1. disilicon carbide (space group P3m1), pressure: 2 GPa: PBEsol unit-cell parameter a 3.042 Å, c-axis lattice parameter 18.61 Å, volumetric mass density 3.036 g cm⁻³, avg. NN distance r<sub>NN</sub> 1.977 Å, minimum first-shell coordination distance d<sub>min</sub> of Si 1.867 Å, distance from silicon to the furthest atom in its first coordination sphere 2.566 Å
2. Sc<sub>2</sub>TaNbN<sub>4</sub> (space group P3m1), pressure: 10 GPa: PBE unit-cell parameter a 3.051 Å, c-axis lattice parameter 21.00 Å, volumetric mass density 8.236 g cm⁻³, avg. NN distance r<sub>NN</sub> 2.182 Å, minimum first-shell coordination distance d<sub>min</sub> of Nb 2.126 Å, distance from niobium to the furthest atom in its first coordination sphere 2.247 Å
3. RuFe<sub>3</sub>Sn<sub>4</sub> (space group R3): PBEsol unit-cell parameter a 7.116 Å, c-axis lattice parameter 8.753 Å, volumetric mass density 9.649 g cm⁻³, avg. NN distance r<sub>NN</sub> 2.604 Å
4. ZrAgTeSe (space group R3m), pressure: 8 GPa: PBEsol unit-cell parameter a 3.625 Å, c-axis lattice parameter 21.95 Å, volumetric mass density 8.091 g cm⁻³, avg. NN distance r<sub>NN</sub> 2.731 Å, minimum first-shell coordination distance d<sub>min</sub> of Te 2.851 Å, distance from tellurium to the furthest atom in its first coordination sphere 2.872 Å
5. KLaTi<sub>2</sub>O<sub>6</sub> (space group Amm2): PBE unit-cell parameter a 7.869 Å, b lattice parameter 5.584 Å, c-axis lattice parameter 5.600 Å, volumetric mass density 4.990 g cm⁻³, avg. NN distance r<sub>NN</sub> 2.072 Å, minimum first-shell coordination distance d<sub>min</sub> of O 1.901 Å
6. CoIrNi<sub>2</sub>CuAl<sub>5</sub> (space group Pm): PBEsol unit-cell parameter a 6.481 Å, b lattice parameter 2.896 Å, c-axis lattice parameter 6.517 Å, volumetric mass density 7.698 g cm⁻³, avg. NN distance r<sub>NN</sub> 2.485 Å, conventional unit cell angle β 90.68 degrees
7. Ti<sub>2</sub>CS<sub>2</sub> (space group I4/mmm), +0.5% equibiaxial strain in (001): PBE+D3(BJ) unit-cell parameter a 4.068 Å, volumetric mass density 3.428 g cm⁻³, avg. NN distance r<sub>NN</sub> 2.235 Å, minimum first-shell coordination distance d<sub>min</sub> of C 2.034 Å, distance from carbon to the furthest atom in its first coordination sphere 2.034 Å, lattice strain perpendicular to the (001) planes -0.552 %
8. magnesium chromate (space group Cmcm), +2% strain applied along the [001] axis: PBEsol unit-cell parameter a 5.450 Å, b lattice parameter 8.310 Å, c-axis lattice parameter 6.488 Å, volumetric mass density 3.171 g cm⁻³, avg. NN distance r<sub>NN</sub> 1.712 Å, minimum first-shell coordination distance d<sub>min</sub> of Mg 2.061 Å; vs experimental value: MgCrO4 (Cmcm): a = 5.497, b = 8.368, c = 6.147 Å (diffraction, on the paper's own axes)